formula  space group  system  functional  result  experiment
Pd₃P₂S₈  P-3m1, no. 164  -  revPBE+D3  theoretical band gap 1.4 eV  band gap 2.2 eV
wurtzite AlN  -  -  OFR2  volume 10 Å³/atom  volume 10.43 Å³/atom (diffraction)
inverse spinel MgFe₂O₄  Imma, no. 74  on the r2SCAN+U structure  mBJ  theoretical band gap 2.0 eV  -
CaFeSi₂O₆  C2/c, no. 15  -  r2SCAN+U, at 300 K with vibrations  volume 11 Å³/atom  volume 11.25 Å³/atom (diffraction)